Compound & Space group & System & experimental value & Theory & Remark & Result \\
\hline
sodium orthoborate & #176 & - & - & r2SCAN meta-GGA & - & K0 55 GPa \\
LiAgBeGeS4 & #7 & substitutional Ga on the Ge site & - & r²SCAN, against HSE06's band edges & - & dopant acceptor ionisation energy from the valence-band edge 0.50 eV; depth of the deepest CTL from the closest band edge 0.50 eV \\
ordered BeSe0.5S0.5 & #31 & - & - & HSE06 with spin-orbit coupling where it matters, averaged at 300 K, over all directions & - & average effective mass of holes with the HSE06 hybrid functional 0.51 m_e \\
Mg4Ti3N6(0001) slab & #166 & - & - & RPBE & on (0001), next to Mg & RPBE dissociative adsorption energy of H2O (adjacent fragments) -2.60 eV \\
K2MgBr4 & I4/mmm & - & - & r²SCAN+rVV10 & - & calculated min. direct gap 4.82 eV \\
Li5IrSn2 & #115 & - & - & r2SCAN meta-GGA & - & average volume per atom 16.4 Å³ per atom \\
K16Cd8Te15 & P1 & - & - & DD-RSH-CAM with r²SCAN's spin-orbit coupling & - & calculated Eg 2.66 eV \\
NaGaAlAsTe2(001) slab & #25 & - & - & r²SCAN+rVV10 & - & surface formation energy 0.28 J/m2 \\
Li2Ta5Ru3Ir3Al2Sn3(011) slab & #44 & - & - & r2SCAN meta-GGA & may be polar & surface formation energy 2.26 J/m2 \\
magnesium hafnate & #148 & - & - & r2SCAN meta-GGA & - & K0 161 GPa \\
TiNbMo & #156 & - & - & r2SCAN meta-GGA & - & shear modulus 46 GPa; elastic modulus 128 GPa \\
KGeTaO5 & Pna21 & - & - & r2SCAN meta-GGA & - & ΔHf -2.52 eV per atom \\
MgTiV4O9(01-11) slab & #147 & - & - & r2SCAN meta-GGA & - & work function Φ 3.61 eV \\
K4Li3Tl2Ga3F18 & Immm & - & - & DD-r²SCANH with spin-orbit coupling & - & offset of the lowest direct gap above the band gap computed with DD-r²SCANH 0.13 eV \\
InPS4 & I-4 & - & - & r²SCAN+rVV10 & - & ΔHf -0.49 eV per atom \\
Ba3Mo2O9 & R-3c & (01-12) surface & - & r2SCAN meta-GGA & - & ionization energy 6.15 eV \\
Mg7Ga8SnSe12S8 & #2 & - & - & HSE06+D3 & - & magnetic moment per atom 0.00 μB/atom \\
Co5NiGeSi & P21/m & - & - & r2SCAN meta-GGA & - & magnetic moment per atom 0.96 μB/atom \\
LaCu4P3 & #129 & - & volume = 15.40 Å³/atom (90 K, diffraction) & r2SCAN meta-GGA & - & average volume per atom 15.4 Å³ per atom \\
Ni9Al4Si12 & F-43m & - & - & r2SCAN meta-GGA & - & ΔHf -0.44 eV per atom \\
Zr6N5 & C2/m & - & - & r2SCAN meta-GGA & - & magnetic moment per atom 0.00 μB/atom \\
calcium pyroantimonate & #4 & - & - & HSE06 hybrid DFT & - & ΔHf -2.07 eV per atom \\
beta1-trinickel silicide & - & - & formation enthalpy = -35.5 kcal/mol (298 K) & r2SCAN meta-GGA & - & ΔHf -0.44 eV per atom \\
TiMnIr2 & #225 & - & - & r2SCAN meta-GGA & - & volumetric mass density 13.97 g/cc; E_coh 6.30 eV per atom; DOS at EF 0.119 per eV per atom \\
La8RhTi7Nb7MoO48 & P1 & - & - & r²SCANh & - & calculated Eg 1.98 eV \\
talc (Mg3Si4O10(OH)2) & #2 & - & - & r2SCAN meta-GGA & - & magnetic moment per atom 0.00 μB/atom \\
KSc3O5(100) slab & #62 & - & - & r2SCAN meta-GGA & - & *H2O adsorption energy ΔE from r2SCAN -0.96 eV \\
Co2NiGe3 & #62 & - & - & r2SCAN meta-GGA & - & largest atom-resolved magnetic moment 0.52 Bohr magnetons; μ_0M_s 0.00 T; Fermi-level spin polarization magnitude 0.00 %; energy of the lowest non-ferromagnetic order relative to the ferromagnetic state -5 meV per magnetic atom \\
silver ditungstate & #227 & - & - & r²SCAN+U & - & magnetic moment per atom 0.00 μB/atom \\
Lu2Hf3N6 & #12 & He interstitial defect & - & r2SCAN meta-GGA & - & He binding energy (one added atom) -0.56 eV; volume occupied by a single inserted He atom 1.5 Å3; change in total magnetic moment of the cell on adding one He atom 0.00 Bohr magnetons \\
BeZn2Si3As6(210) slab & #33 & - & - & r2SCAN meta-GGA & may be polar & surface formation energy 0.75 J/m2 \\
hexagonal Al4SiC4 & - & substitutional Be on the Al site & - & the study of a defect (r²SCAN, against HSE06's band edges) & - & energy of formation of the defect with the Fermi energy at the gap centre, in the growth limit that favours it 0.94 eV \\